Calculated properties

Within HSE06 hybrid DFT, As substituting for Se in Cs2CaSe2 in C2/c (1 in 12) is found to have a unit-cell parameter a of 10.94 Å, a unit-cell parameter b of 14.38 Å, a c lattice constant of 7.387 Å, a ⟨dNN⟩ (dopant site, 2-fold coordination) of 2.963 Å and a relative change in volume per atom of 0.632 %.

A (110) slab of Al₂NiRu₂ in #107 (6.2 Å thick) was studied in DFT (PBEsol), where its density of states within about 0.2 eV of the Fermi energy equals 1.148 states/eV per atom.

RuMn3S6 in R-3 was studied in PBEsol+DMFT (remark: not the ground state), where its highest long-lived on-site d-electron moment in the paramagnetic (PM) phase equals 3.824 Bohr magnetons and its max. d-shell μ_inst equals 3.970 Bohr magnetons.

Al2NP in Cm was studied in DFT (PBEsol), where its VRH shear modulus G equals 66.30 GPa, its Young's modulus E in the Hill approximation equals 169.1 GPa, its polycrystalline Poisson's ratio ν (Hill average) equals 0.276, its Vickers hardness (empirical model) equals 10.01 GPa, its polycrystalline longitudinal sound velocity equals 8.742 km s⁻¹ and its polycrystalline shear wave velocity equals 4.866 km s⁻¹.

Within HSE06 hybrid DFT, the Laᵢ⁰ defect in LaCa₆Te₈ in #139 (30-atom supercell) is found to have a density of states within about 0.4 eV of the Fermi energy of 0.145 states/eV per atom.

Within DD-r²SCANH, the Hᵢ⁰ defect in Zn₄CdSSe₄ in #119 (30-atom supercell) is found to have a theoretical largest energy gap near the Fermi level of 1.510 eV, a total spin magnetic moment of the cell of 1 Bohr magnetons and a highest spin moment of any atom of 0.122 Bohr magnetons.

Within DFT-LDA, a (110) slab of InAuMgCa in #12 (4.1 Å thick) (remark: doubtful) is found to have a density of states within about 0.2 eV of the Fermi energy of 0.692 states/eV per atom.

Cs4K4Te3Se in I4mm was studied in evGW0@r²SCAN, where its theoretical electronic band gap equals 3.3 eV.

Within DFT (PBEsol), a (10-10) slab of Cu₂Nb in #194 (4.2 Å thick) is found to have a work function φ of 4.1 eV.

Within HSE06 hybrid DFT, a (100) film of Zn2In3 (about 11 Å thick, with Ga for the outermost In) (remark: doubtful) is found to have a density of states within about 0.2 eV of the Fermi energy of 0.403 states/eV per atom.

The Na(W) defect in orthorhombic WP₂ (substituted fraction x = 1/12) was studied in SevenNet-0 (machine-learned potential), where its ΔE_sub equals 1.4 eV.

A (100) slab of Ag₂BaGe₂ in #139 (9.1 Å thick) was studied in DFT-LDA, where its work function φ equals 3.9 eV.

When bulk RhNb (phase not stated) is measured, the band gap is 0 eV (a metal, no gap). Within HSE06 hybrid DFT, a (010) slab of RhNb in #11 (11.4 Å thick) is found to have a theoretical electronic band gap of 0.0 eV.

Within HSE06 hybrid DFT, the (010) surface of Li2TaO3 in C2/m (4.4 Å film) is found to have an average nearest-neighbour interatomic distance of 1.932 Å, a geometric slab thickness excluding atomic radii of 3.172 Å and a separation of the closest pair of atoms of 1.873 Å.

Within HSE06 hybrid DFT, a (010) slab of La₃NPBi in #11 (6.5 Å thick) (remark: doubtful: it includes the strain energy of another functional's geometry) is found to have a specific surface energy of 1.0 J/m2.

As measured, SiS2 (I-42d) has a volume of 21.34 Å³/atom (diffraction). Within r²SCAN+D3(BJ), CdI2-type SiS₂ is found to have a V/N of 18 Å³ per atom.

Mg2Sc6CO in Fm-3m was studied in DFT-LDA, where its density of states within about 0.4 eV of the Fermi energy equals 0.975 states/eV per atom.

RhTi₂C in #166 was studied in r2SCAN meta-GGA, where its unit-cell parameter a equals 2.991 Å, its c lattice constant equals 19.62 Å, its density equals 6.902 g/cm³, its average nearest-neighbour interatomic distance equals 2.254 Å and its separation of the closest pair of atoms equals 2.109 Å.

KLiCu2Br4 in I222 was studied in DFT (PBEsol), where its mh* (harmonic average over directions) equals 0.998 m_e, its VRH shear modulus G equals 5.60 GPa, its Young's modulus E in the Hill approximation equals 14.59 GPa, its polycrystalline Poisson's ratio ν (Hill average) equals 0.303 and its polycrystalline longitudinal sound velocity equals 2.279 km s⁻¹.

The P(C) defect in a sheet of Nb₂CSe₂ (substituted fraction x = 1/9) was studied in HSE06 hybrid DFT (remark: doubtful: the cells may differ in a second way, such as a distortion that only some of them made, so their differences needn't come from the stated change), where its density of states within about 0.4 eV of the Fermi energy equals 0.146 states/eV per atom.

Ir₄Sb₃AsTe₄ in #1 was studied in HSE06 hybrid DFT, where its average distance d_avg from Sb to the 4 nearest atoms equals 2.657 Å.

A (11-20) slab of InZnAuBa in #160 (4.5 Å thick) was studied in r2SCAN meta-GGA, where its work function φ equals 3.3 eV.

Within HSE06 hybrid DFT, a (11-20) slab of CuRhIrBa in #160 (4.3 Å thick) is found to have a theoretical electronic band gap of 0.0 eV.

Within HSE06 hybrid DFT, the (110) surface of Zr5In3 in Fmmm (10.2 Å film) is found to have a work function φ of 4.1 eV.